- L12 PtNi3 [Pm-3m]: PET-OMat-S (machine-learned potential) shear modulus (Hill average) 89.01 GPa, Young's modulus (Hill average) 233.5 GPa, elastic constant C11 284.1 GPa, elastic constant C12 168.0 GPa, elastic constant C44 118.5 GPa, Poisson's ratio (Hill average) 0.312
- HgCdSSe [P3m1]: PET-OMAD-S (machine-learned potential) (remark: without LO-TO splitting) highest zone-center phonon 272 cm⁻¹
- hcp elemental iron [P63/mmc]: RPBE density of states within about 0.2 eV of the Fermi level 1.325 states/eV per atom, mean Fermi velocity 3.446 10⁵ m/s
- MgSnN2 [P3m1]: SevenNet-l3i5 (machine-learned potential) volume 14.5 Å³ per atom
- Al2AsSb [P3m1], at the lattice parameters of Ga2AsSb: PBE+D3 theoretical smallest direct gap 0.297 eV
- L12 Ir3Ta [Pm-3m]: DFT (r2SCAN) formation energy -0.75 eV per atom
- Nb2TiCN2 [P-6m2]: PET-OMat-S (machine-learned potential) elastic constant C44 125.9 GPa, Poisson's ratio (Hill average) 0.250, longitudinal speed of sound in a polycrystal 8.424 km/s, transverse speed of sound in a polycrystal 4.866 km/s, elastic Debye temperature 724.6 K
- Sn2GeSi [Pmm2], -0.75% biaxial strain in the (001) plane: GFN1-xTB (tight binding) volume 27.5 Å³ per atom
- Si3Ge2Sn [P3m1], under biaxial strain of -0.5% in the (0001) plane: GFN1-xTB (tight binding) energy relative to the unstrained cell 0.538 meV/atom, mean in-plane stress, positive in tension -0.683 GPa
- zinc-blende GaSb [F-43m]: DFT (r2SCAN) volume 28.8 Å³ per atom
- BaSr2Sn3O9 [P4/mmm], +1.5% biaxial strain in the (001) plane: MACE-MPA-0 (machine-learned potential) volume 14.4 Å³ per atom
- Ga4Se3S [P3m1]: MACE-MPA-0+D3(BJ) (machine-learned potential) (remark: without LO-TO splitting) highest zone-center phonon 314 cm⁻¹; vs experiment: Ga4Se3S (alloy, P-6m2): highest zone-centre phonon = 324.9 cm⁻¹ (300 K, Raman scattering)
- MgCdSSe [P3m1], under biaxial strain of +0.5% in the (11-20) plane: DFT (PBE) lattice constant a 4.225 Å, lattice constant c 13.76 Å, density 3.888 g/cm³, mean distance to the nearest neighbour 2.566 Å, shortest distance from Cd to its first shell of neighbours 2.569 Å, longest distance from Cd to its first shell of neighbours 2.639 Å
- Ge8SSe7 [Pm], (001) plane strained biaxially by +2.4%, remaining dimensions unchanged: HSE06@PBE theoretical smallest direct gap 1.598 eV
- defect chalcopyrite zinc gallium sulfide: PET-MAD-S 1.6 (machine-learned potential) volume 21.0 Å³ per atom
- InScN2 [P3m1]: PBE0 theoretical band gap 2.95 eV
- SnCdLi2 [Fm-3m]: DFT (r2SCAN) lowest optical phonon at the zone centre (negative if imaginary) 75.21 cm⁻¹
- GeSnO4 [P321]: DFT (PBEsol) theoretical band gap 2.27 eV
- Pb2SeTe [R3m]: DFT (PBEsol) (remark: without LO-TO splitting) highest zone-center phonon 152 cm⁻¹
- CsNC [Amm2]: MACE-MPA-0 (machine-learned potential) lowest optical phonon at the zone centre (negative if imaginary) 76.22 cm⁻¹
- SnHfO4 [Cmmm], +2% [010] uniaxial strain: DFT (PBEsol) longest distance from O to its first shell of neighbours 2.117 Å, mean transverse strain -0.210 %
- Bi2Na3 [C2/c], +1.2% [100] uniaxial strain: DFT (PBEsol) volume 30.0 Å³ per atom
- AuInS3 [C2/c], under biaxial strain of +1.2% in the (100) plane: HSE06@PBE theoretical band gap 1.29 eV
- TaInSn2O6 [P4/mmm]: DFT (PBE) volume 14.0 Å³ per atom
- Al4CuRu [Cmmm], under biaxial strain of -0.5% in the (100) plane: SevenNet-l3i5 (machine-learned potential) volume 14.1 Å³ per atom
- hafnium germanate (HfGeO4) [Cmmm], under biaxial strain of -1.6% in the (010) plane: HSE06@PBE theoretical band gap 3.69 eV
- ZrTi2N3 [P-3m1]: DFT (PBE) density of states within about 0.2 eV of the Fermi level 0.374 states/eV per atom
- Ag2Cs2Br5I [Fmm2]: DFT (PBE) bulk modulus 12 GPa
- LuLaMgO4 [I4mm], at 6 gigapascals: MS2 (remark: doubtful) hole mass (harmonic mean over directions) 2.540 m_e
- HfSeTe, freestanding sheet: DFT (PBEsol) mean distance to the nearest neighbour 2.713 Å, height between the outermost atoms 3.619 Å, lattice constant a 3.798 Å, lattice constant b 6.582 Å, mean distance from the Hf site to its 8 nearest neighbours 2.994 Å
- Sn2HfS4Se2, freestanding sheet, under an in-plane biaxial strain of -1.2%: DFT (PBEsol) (remark: doubtful) electron affinity 5.76 eV
- Cd2SeTe [P3m1]: PBEsol+D3 (remark: doubtful: it includes the strain energy of another functional's geometry) energy relative to the R-3m structure -47.16 meV/atom